Compound  Symmetry  Case  Theory  Remark  Result  lab value
triclinic Co3NiSi8  No. 2  Ga_Si (next to 2 Co and 2 Ni), 1 of 24 replaced  DFT (LDA)  doubtful: it includes the strain energy of another functional's geometry  substitution energy 0.5 eV  -
double perovskite strontium zinc tungstate(010) slab  No. 14  thickness t = 11.2 Å  DFT-PBE  doubtful: it includes the strain energy of another functional's geometry  surface energy 1.0 J m-2  -
hexagonal WS2 (tungsten disulfide)  No. 194  -  DFT (LDA)  -  calculated direct band gap 1.814 eV  smallest direct gap 1.97 eV (spectroscopic ellipsometry)
monoclinic In2Sn  No. 12  -  DFT-PBEsol  -  volume per atom 26 Å³/atom  -